First-principles data

When hexagonal strontium digermanide (space group P63mc, No. 186) is calculated with r2SCAN meta-GGA, the volume is 26 Å³ per atom. When SrGe2 (P-3m1) is measured, the volume is 25.11 Å³/atom (diffraction).
When tetragonal CuMnTe4O10 (space group P42/nbc, No. 133) is calculated with r²SCAN+U, the volume is 15 Å³ per atom.
We ran r²SCAN+rVV10 on monoclinic Hg3NpSe2Cl6 (space group C2/m, No. 12) and found that its volume is 28 Å³ per atom.
When tetragonal CeRuSi (space group P4/nmm, No. 129) is calculated with r2SCAN meta-GGA, the volume is 20 Å³ per atom. In the lab, it shows a volume of 20.24 Å³/atom (diffraction).
When triclinic BiAuBr6 (space group P-1, No. 2) is calculated with r²SCAN+rVV10, the volume is 31 Å³ per atom. As measured, it has a volume of 31.30 Å³/atom (diffraction).
We ran r2SCAN meta-GGA on Y2AgAl3 (space group Fmmm) and found that its volume is 22 Å³ per atom.
When monoclinic SrBiSe3 (space group C2/m, No. 12) is calculated with r²SCAN+rVV10, the volume is 32 Å³ per atom.
When monoclinic C8H18N4O6 (space group P21/c, No. 14) is calculated with r²SCAN+rVV10, the volume is 8 Å³ per atom. Experiment gives it a volume of 9.10 Å³/atom (300 K, diffraction).
We ran r²SCAN+rVV10 on monoclinic Na2PuGeTe4 (space group P2/m, No. 10) and found that its volume is 30 Å³ per atom.
When V12W3Mo (space group P4/mmm) is calculated with r2SCAN meta-GGA, the volume is 14 Å³ per atom.
We ran r2SCAN meta-GGA on hexagonal ZrCuGa (space group P63/mmc, No. 194) and found that its volume is 16 Å³ per atom.
When orthorhombic dialuminum triselenide (space group Pnma, No. 62) is calculated with r2SCAN meta-GGA, the volume is 24 Å³ per atom. Experimentally, Al2Se3 (Cc) has a volume of 24.63 Å³/atom (diffraction).
We ran r2SCAN meta-GGA on tetragonal VPd9Sb2 (space group P4/mmm, No. 123) and found that its volume is 16 Å³ per atom.
When orthorhombic Ca3Cu5Ga6 (space group Pmmn, No. 59) is calculated with r2SCAN meta-GGA, the volume is 17 Å³ per atom.
We ran r2SCAN meta-GGA on Mg2NbRh3 (space group P4/mmm) and found that its volume is 15 Å³ per atom.
When hexagonal SrNiAl9 (space group P63/mmc, No. 194) is calculated with r2SCAN meta-GGA, the volume is 18 Å³ per atom.